RPBE predicts that a 2D slab of Pt₂TeSSe₂ (remark: doubtful) has a VBM depth below vacuum of 5.13 eV.
HSE06@PBE gives ZnSeO₄(001) (space group #13) (7.2 Å film) (remark: doubtful: the cells may differ in a second way, such as a distortion that only some of them made, so their differences needn't come from the stated change) a VBM depth below vacuum of 9.48 eV.
HSE06@PBE predicts that NaSbTe₂(112̄0) (space group #156) (10.4 Å film) (remark: doubtful: the cells may differ in a second way, such as a distortion that only some of them made, so their differences needn't come from the stated change) has a VBM depth below vacuum of 5.25 eV.
TPSS predicts that AlScGaN₃(110) (space group #107) (8.6 Å film) has a VBM depth below vacuum of 4.05 eV.
PBE+D3 gives a 2D slab of ordered InSe₀.₅S₀.₅ (space group #164) (2 layers) a VBM depth below vacuum of 5.79 eV.
HSEsol gives InGa₂Al₂Sb₅(112̄0) (space group #160) (8.9 Å film) a VBM depth below vacuum of 5.09 eV.
BLYP gives the (100) surface of KCu3S2 (space group C2/m) (13.2 Å film) a VBM depth below vacuum of 2.99 eV.
HSE predicts that a 2D slab of Sb₂Te₃ (space group #166) (3 layers) has a VBM depth below vacuum of 4.73 eV.
GGA-PBE gives ordered Ga₀.₅Al₀.₅N(112̄0) (space group #156) (9.5 Å film) a VBM depth below vacuum of 5.79 eV.
GGA-PBE gives CuInO₂(112̄0) (space group #160) (3.5 Å film) a VBM depth below vacuum of 5.13 eV.
PW91 predicts that ordered Mg₀.₅Zn₀.₅Te(112̄0) (space group #160) (11.0 Å film) has a VBM depth below vacuum of 5.50 eV.
GGA-PBE gives the (010) surface of Ga2Al3As2Sb3 (space group Cm) (4.3 Å film) a VBM depth below vacuum of 5.19 eV.
DFT-LDA predicts that a 2D slab of Sc₂Te₃ (space group #166) (3 layers) has a VBM depth below vacuum of 5.33 eV.
DFT-LDA predicts that a 2D slab of NaOH has a VBM depth below vacuum of 5.15 eV.
GGA-PBE predicts that CdHgSSe(112̄0) (space group #160) (8.6 Å film) has a VBM depth below vacuum of 5.66 eV.
DFT-LDA gives SiO₂(110) (space group #20) (4.3 Å film) a VBM depth below vacuum of 8.66 eV. As measured, SiO2 (amorphous) has an ionisation energy of 9.4 eV.
DFT-LDA gives the (110) surface of cubic SrF2 (space group Fm-3m) (16.3 Å film) a VBM depth below vacuum of 6.78 eV. Measurements on SrF2 (Fm-3m) find an ionisation energy of 10.96 eV (printed as work function, counted from valence band top).
SCAN predicts that a 2D slab of ordered SnSe₁.₂₅S₀.₇₅ (space group #8) (2 layers) (remark: doubtful) has a VBM depth below vacuum of 6.42 eV.
HSE06@PBE predicts that a 2D slab of orthorhombic GeSe (3 layers) has a VBM depth below vacuum of 5.01 eV. Measurements on GeSe (orthorhombic (GeS-type, Pnma)) find an ionisation energy of 5.47 eV (photoemission).
GGA-PBE gives NbVO₅(010) (space group #8) (9.2 Å film) a VBM depth below vacuum of 6.42 eV.
GGA-PBE gives the (110) surface of thortveitite-type In2Ge2O7 (space group C2/m) (5.2 Å film) a VBM depth below vacuum of 7.26 eV.
HSE06@PBE predicts that a 2D slab of Hf₃S₄Se₂ (space group #8) (1 layer) has a VBM depth below vacuum of 6.36 eV.
DFT-LDA gives a slab model of the (110) surface of ordered Sc₀.₅Al₀.₅N (about 8 Å thick ({100} on the underlying cubic axes), with Y for the outermost Sc) a VBM depth below vacuum of 2.15 eV.
rSCAN gives rocksalt KCl(110) (8.8 Å film) a VBM depth below vacuum of 6.15 eV. Experimentally, KCl (Fm-3m) has an ionisation energy of 8.6 eV (slow-electron absorption).